DFT results

DFT-PBE run on CsTlBrF2 [Imm2] finished: cell volume per atom = 29.4 A^3/atom
DFT-PBE run on monoclinic BiPO5 [Cc, #9] (remark: doubtful) finished: hole effective mass m_h* harmonically averaged over directions = 2.318 m₀
DFT (LDA) run on orthorhombic ordered Ge0.5Si0.5O2 [Cmmm, #65], -2% uniaxial strain along [100] finished: strain-induced change in total energy = 6.070 meV/atom, σ (uniaxial, tension positive) = -11.35 GPa
PET-OMat-S (machine-learned potential) run on tetragonal Fe2PtPd [I4/mmm, #139] finished: formation energy = -0.15 eV atom⁻¹
rev-vdW-DF2 run on rhombohedral Hf3V2N5 [R-3m, #166], +2% biaxial strain in the (0001) plane finished: DOS near E_F (about ±0.2 eV) = 0.528 states/eV per atom
DFT-r2SCAN run on orthorhombic HfZrTi2N4 [Cmmm, #65], +1.5% biaxial strain in the (001) plane finished: distance from Zr to its farthest first-shell neighbor = 2.265 Å, out-of-plane strain ε_⊥ for the (001) orientation = -0.933 %
PBE+D3(BJ) run on WTiS3Te [P3m1] finished: DOS near E_F (about ±0.2 eV) = 0.459 states/eV per atom
DFT-PBEsol run on monoclinic Pb2AsPS6 [C2/m, #12] finished: calculated energy band gap = 0.00 eV
DFT-PBE run on monoclinic ordered NbAs0.5P0.5 [Cm, #8], -1% uniaxial strain along [100] finished: distance from Nb to its farthest first-shell neighbor = 2.646 Å, average lateral strain = 0.285 %
DFT-PBEsol run on orthorhombic ZrMoTi2O8 [C222, #21] finished: DOS near E_F (about ±0.4 eV) = 0.383 states/eV per atom, spin polarisation near the Fermi level = 65.06 %, highest spin magnetic moment among all atomic sites = 1.223 μB
DFT-PBEsol run on cubic ordered Sn0.875Si0.125 [P-43m, #215] (remark: doubtful) finished: DOS near E_F (about ±0.2 eV) = 0.046 states/eV per atom
DFT-r2SCAN run on hexagonal ordered Mg0.5Zn0.5O [P-6m2, #187], -0.5% biaxial strain in the (10-10) plane finished: cell volume per atom = 11.1 A^3/atom
AM05 run on VTiSi4 [Amm2] (remark: doubtful: it includes the strain energy of another functional's geometry) finished: formation energy = -0.57 eV atom⁻¹
DFT-PBE run on orthorhombic InGaPSb [Pmm2, #25] (remark: without LO-TO splitting) finished: highest optical phonon frequency at Γ = 288 cm-1
Tersoff (force field) run on orthorhombic silicon(IV) oxide (SiO2) [Pccn, #56], +0.8% biaxial strain in the (100) plane finished: strain-induced change in total energy = 0.763 meV/atom, average in-plane normal stress (+ tensile, − compressive) = 1.023 GPa
PBE+D3(BJ) run on rhombohedral AuCu3O2 [R-3m, #166] finished: conduction-band effective mass = 1.05 m₀
rev-vdW-DF2 run on WTaTe4 [P-6m2], +1.5% biaxial strain in the (0001) plane finished: cell volume per atom = 26.7 A^3/atom
DFT-r2SCAN run on rhombohedral In2AlGaO6 [R3, #146], +2.4% biaxial strain in the (0001) plane finished: cell volume per atom = 11.1 A^3/atom
DFT-PBE run on orthorhombic TiGeSi [F222, #22], +1.5% uniaxial strain along [001] finished: length of lattice vector a = 4.915 Å, unit-cell parameter b = 8.463 Å, length of lattice vector c = 8.830 Å, D_calc = 5.373 g/cm³, average nearest-neighbor distance = 2.620 Å, shortest Si nearest-neighbour distance = 2.616 Å
HSE06@PBE run on CaH4ZnO4, two-dimensional structure, -1% biaxial strain in its plane finished: conduction band minimum below the vacuum level = 1.24 eV
DFT-r2SCAN run on rhombohedral Li2TaNbO6 [R-3, #148] finished: hole effective mass m_h* harmonically averaged over directions = 1.728 m₀, Voigt–Reuss–Hill shear modulus = 106.5 GPa, Hill-averaged Young's modulus = 259.7 GPa, second-order elastic constant C11 = 282.6 GPa, second-order elastic constant C12 = 51.90 GPa
GFN1-xTB (tight binding) run on orthorhombic B6N5Sb [Amm2, #38] finished: DOS near E_F (about ±0.4 eV) = 0.134 states/eV per atom
DFT-PBEsol run on TiSiO4 [P2], +3% biaxial strain in the (100) plane, other dimensions held (remark: doubtful) finished: conduction-band effective mass = 5.66 m₀
GW (G₀W₀@PBE) run on trigonal Ga2AlAs3 [P3m1, #156] finished: calculated energy band gap = 1.24 eV
r2SCAN+rVV10 run on PbMnSe2 [I41/amd], on the lattice of CaMnSe2 finished: highest spin magnetic moment among all atomic sites = 4.363 μB
PET-OMat-S (machine-learned potential) run on orthorhombic iron orthovanadate (FeVO4) [Cmmm, #65] finished: cell volume per atom = 10.5 A^3/atom [lab value: FeVO4 (Cmcm): volume 11.86 Å³/atom (diffraction)]
DFT (LDA) run on trigonal Sn3STe2 [P-3m1, #164], P-3m1 order with 33% unlike pairs finished: calculated energy band gap = 0.00 eV
PET-OMat-S (machine-learned potential) run on monoclinic NaCu3Ru2S6 [C2/m, #12], +1.12% shear strain between [100] and [010] finished: strain-induced change in total energy = -0.854 meV/atom, σ_shear = -0.070 GPa
PET-MAD-S 1.6 (machine-learned potential) run on InSc2N3 [C2/m] finished: cell volume per atom = 13.8 A^3/atom
DFT-PBEsol run on monoclinic ordered SnSe1.25S0.75 [Cm, #8], +2% biaxial strain in the (010) plane finished: strain-induced change in total energy = 4.728 meV/atom, average in-plane normal stress (+ tensile, − compressive) = 1.500 GPa
DFT-PBEsol run on Ni7AuIn4 [P-6m2], at 12 GPa finished: length of lattice vector a = 4.236 Å, length of lattice vector c = 10.26 Å, D_calc = 11.11 g/cm³, average nearest-neighbor distance = 2.466 Å, shortest Ni nearest-neighbour distance = 2.446 Å, distance from Ni to its farthest first-shell neighbor = 2.804 Å
GFN1-xTB (tight binding) run on In2PAs [P-4m2], +1.5% uniaxial strain along [001] finished: cell volume per atom = 27.3 A^3/atom